Simulation summary

In experiments on CdSe (P63mc), the band gap is 1.8 eV (0 K). According to LDA, hexagonal cadmium selenide has a calculated direct band gap of 0.425 eV. In experiments on Cd0.25Zn0.75S (alloy, P63mc), the band gap is 3.2 eV (film, optical absorption). According to r²SCAN0, ordered Cd₀.₂₅Zn₀.₇₅S [P4̄3m] has a calculated direct band gap of 4.043 eV. Experimentally, SrHfO3 (Pnma) has a band gap of 6.1 eV (film, spectroscopic ellipsometry). According to GW (G0W0@LDA), cubic strontium hafnate has a calculated direct band gap of 6.113 eV. At the r2SCAN level, CdZnTe2 [P3m1] shows a calculated direct band gap of 1.226 eV. At the revPBE+D3(BJ) level, InGaSe2 [R3m] shows a calculated direct band gap of 0.438 eV. At the HSEsol level, ordered SnS₀.₇₅Se₁.₂₅ [Cm] (Cm site ordering, fraction of unlike pairs = 33%) shows a calculated direct band gap of 1.200 eV. As measured, HgGa2S4 (I-4) has a band gap of 3.0 eV (extrapolated to 0 K, by photoluminescence excitation, on a single crystal). At the PBE level, HgGa2S4 [I-4] (on the lattice of HgGa2Se4) shows a calculated direct band gap of 1.133 eV. At the HSE06@PBE level, Cd₂SO₄ [P2/c] shows a calculated direct band gap of 3.281 eV.